DFT results

Within r²SCAN, from the optical spectrum, 1T'-tantalum ditelluride in C2/m is found to have a Drude plasma frequency of 2.37 eV. Experimentally, it has a plasma energy of 2.83 eV (in the basal plane, 300 K, ab-plane reflectance).
Within DFT-r2SCAN, Pd2AgAl in P4/mmm is found to have a net magnetic moment μ of 0.0 Bohr magnetons per atom.
MgZn2As2 in P-3m1 was studied in DFT-HSE06, where its computed E_g^dir equals 1.60 eV and its computed band gap including spin-orbit coupling equals 0.59 eV.
Sm2Bi2Ti3O12 in I4/mmm was studied in DFT-HSE06 (remark: 4f levels left out), where its computed band-gap energy equals 3.7 eV.
Within DFT-r2SCAN, PrRh2P in Cmcm is found to have a ΔE_f of -1.1 eV per atom.
Within DFT-r2SCAN, the (001) face of CaOs2Al10 in Cmcm is found to have a surface energy γ of 1.4 J/m2.
Within DFT-r2SCAN, CePtSi2 in Cmcm is found to have a theoretical density of 8.54 g/cm^3, a ΔE vs. competing phases of -20 meV per atom, a cohesion energy of 5.82 eV per atom and an electronic density of states at the Fermi level N(E_F) of 0.65 per eV per atom.
Mg6GaGe2 in Immm was studied in r²SCAN+rVV10, where its ΔE_f equals -0.2 eV per atom.
RbPbAsO4 in Pnma was studied in r²SCAN+rVV10 with the gap of HSE06, with independent particles, where its film extinction coefficient at 365 nm equals 0.00 and its refractive index n of the film at 365 nm equals 2.00.
Within Boltzmann equation in r²SCAN+rVV10, cubic cadmium sulphide in F-43m is found to have an off-diagonal fraction κ_OD/κ_L at room temperature (BTE, r2SCAN) of 0.63 %, a ratio of κ_L in the most conductive direction to that in the least conductive at room temperature (Boltzmann transport, r²SCAN) of 1.00, a smallest eigenvalue of the κ_L tensor at room temperature (r2SCAN-BTE) of 12.83 W/(m·K), an average phonon linewidth-to-frequency ratio at room temperature from the Boltzmann transport equation with r2SCAN of 0.92 % and a directionally averaged lattice thermal conductivity κ_L at room temperature from the r2SCAN phonon BTE of 12.83 W/(m·K). Experimentally, CdS (P63mc) has a thermal conductivity of 0.16 W/(cm K) (283 K).
MgGa2SnN4 in Pmn2_1 was studied in DFT-r2SCAN, where its d_h equals 0.3 pC/N, its minimum principal converse piezoelectric coefficient d with the field along the polar axis equals -2.6 pC/N, its max. piezoelectric shear coefficient d_shear equals 7.0 pC/N and its maximum thickness-shear electromechanical coupling coefficient k² equals 4.9 %.
Within G0W0@r²SCAN, with spin-orbit coupling where it matters, at 300 K, cubic lanthanum gallate is found to have a G0W0 hole density-of-states effective mass of 2.48 mₑ.
Within DFT-r2SCAN, Ta3C in R-3m is found to have a ΔE_f of -0.4 eV per atom.
Within Boltzmann equation in r²SCAN, NaTa3O8 in Ibam is found to have an off-diagonal fraction κ_OD/κ_L at room temperature (BTE, r2SCAN) of 23.49 %, a ratio of κ_L in the most conductive direction to that in the least conductive at room temperature (Boltzmann transport, r²SCAN) of 1.66, a smallest eigenvalue of the κ_L tensor at room temperature (r2SCAN-BTE) of 2.44 W/(m·K), an average phonon linewidth-to-frequency ratio at room temperature from the Boltzmann transport equation with r2SCAN of 3.63 % and a Tr(κ_L)/3 (r2SCAN, T = 300 K) of 3.16 W/(m·K).
CsPbLaF6 in I4mm was studied in PBE0 (remark: without LO-TO splitting), where its highest Γ-point phonon frequency equals 370 cm-1.
ScTe4 in P4/mcc was studied in Boltzmann equation in r²SCAN+rVV10, where its off-diagonal fraction κ_OD/κ_L at room temperature (BTE, r2SCAN) equals 2.17 % and its mean phonon Γ/ω (r2SCAN+vdW, 300 K) equals 1.5 %.
V6Mo5Fe in Immm was studied in r²SCAN, from the optical spectrum, where its Drude plasma frequency equals 5.95 eV.
Within DFT-r2SCAN, the (001) surface of NaTi2O4 in Pnma is found to have a vacuum work function of 3.0 eV.
MnZrO3 in R3c was studied in r²SCAN with independent particles and HSE06's gap, where its Abbe value equals 31.2, its spread in the absorption edge across light polarizations equals 0.00 eV, its independent-particle electronic dielectric constant equals 4.23, its photovoltaic efficiency limit for an absorber thickness of 30 nm equals 0.0 % and its α(589 nm) equals 0.00 per μm.
Mn2Pd4InSb in R-3m was studied in DFT-r2SCAN, where its bulk elastic modulus equals 135 GPa.
Within DFT (LDA), LiBa3Ti5Ta3O21 in Cmc21 is found to have a computed E_g^dir of 2.37 eV.
Within DFT-r2SCAN, ErTl in Pm-3m is found to have a ΔE_f of -0.4 eV per atom.
The (001) face of PdCu4 in P4_2/m was studied in DFT-r2SCAN, where its surface energy γ equals 1.7 J/m2.
LaRu2Si2 in I4/mmm was studied in DFT-r2SCAN, where its r2SCAN resistivity of a square wire of width 8 nm at room temperature, including any spin-orbit correction equals 20.7 uOhm cm, its electron transport relaxation time τ_tr at room temperature (Drude model, r2SCAN, incl. any SOC correction) equals 16.7 fs, its phonon-limited electrical resistivity at 77 K from the Ziman formula equals 2.38 uOhm cm, its bare plasma frequency from the r2SCAN functional, after any correction for spin-orbit effects equals 4.19 eV, its d ln ρ_e-ph/dT at room temperature (r2SCAN, SOC-corrected where applicable) equals 0.379 % per K and its r2SCAN electrical resistivity anisotropy ratio (max/min, including any SOC correction) equals 2.48.